crystal	symmetry	case	functional	remark	cell volume per atom [Å³ per atom]	experimental value
BaSrTiNbO$_6$	F$\bar{4}$3m	-	MACE-MPA-0 (machine-learned potential)	-	13.4	-
In$_3$BP$_3$Sb	Amm2	-	TM	-	23.3	-
cobalt monoboride	I4$_1$/amd	-	MACE-MPA-0 (machine-learned potential)	-	7.9	CoB (Pnma): volume = 7.86 Å³/atom (diffraction)
ScTiRuFe	F$\bar{4}$3m	-	DFT (r2SCAN)	doubtful	14.9	-
CuAuSn	F$\bar{4}$3m	-	DFT (LDA)	-	18.0	-
NbRh$_2$Hg	I4/mmm	-1% (001) biaxial strain	DFT (r2SCAN)	-	15.8	-
Ca$_2$IrAgN	P4/mmm	-	r2SCAN-L	-	19.4	-
TaPdAl	I4mm	-	r2SCAN+D3(BJ)	-	15.2	-